Computed values

Ne in Im-3m was studied in revPBE0, where its calculated band gap equals 15.8 eV. Experiment gives Ne (Fm-3m) a band gap of 21.69 eV (experimental value quoted from Haensel et al.).
Zn4MgSTe4 in I-4m2, tetragonal (under uniaxial strain of +1.5% in the [110] direction) was studied in mTASK, where its calculated band gap equals 2.8 eV.